Calculated properties

Within MACE-MPA-0 (machine-learned potential), Pt₃Se₄Te₂ (space group C2/m) is found to have an enthalpy of formation of -0.40 eV/atom.

Within DFT (PBE), NbPSe (space group Immm) is found to have a DOS within ~0.2 eV of EF of 0.468 states/eV per atom.

Within DFT (PBEsol), the (10-10) surface of wurtzite ZnSe (space group P63mc) (13.8 Å film) is found to have a surface energy γ of 0.37 J/m². Experimentally, ZnSe (F-43m) has a surface energy of 0.6 J/m² ((110) face, fracture energy, fracture experiments).

The (010) surface of WMoGeSi3 (space group Amm2) (9.1 Å film) was studied in r2SCAN meta-GGA, where its work function φ equals 4.28 eV.

Within DFT (PBE), orthorhombic PdSe2 (space group Pbca) is found to have an average volume per atom of 20.5 Å^3/atom. Experiment gives it a volume of 21.20 Å³/atom (diffraction).

ScAlO₃ (space group R3c) was studied in DFT (PBEsol) (remark: doubtful), where its electron effective mass equals 2.67 m_e.

Within MACE-MPA-0 (machine-learned potential), In₃Sn (space group I4/mmm) is found to have an enthalpy of formation of 0.01 eV/atom.

Within DFT (PBE), the (010) surface of In2Hf2O7 (space group C2/m) (9.0 Å film) is found to have a calculated direct band gap of 2.863 eV.

Within DFT (PBE), YScN₂ (space group P4/mmm) (remark: doubtful: it includes the strain energy of another functional's geometry) is found to have an enthalpy of formation of -1.73 eV/atom.

Within DFT-LDA, the (0001) surface of 4H-Ag (space group P63/mmc) (11.7 Å film) is found to have a work function φ of 4.96 eV. Measurements on Ag (phase not stated) find a work function of 4.26 eV (relatively uncertain, photoemission).

Within DFT (PBE), a (11-20) slab of AlGaMgO₄ (space group R3m) (6.3 Å thick film) is found to have a surface energy γ of 0.70 J/m².

A (10-10) slab of Sn₃PtTe₈ (space group P-3m1) (3.7 Å thick film) was studied in DFT (PBE), where its work function φ equals 4.56 eV.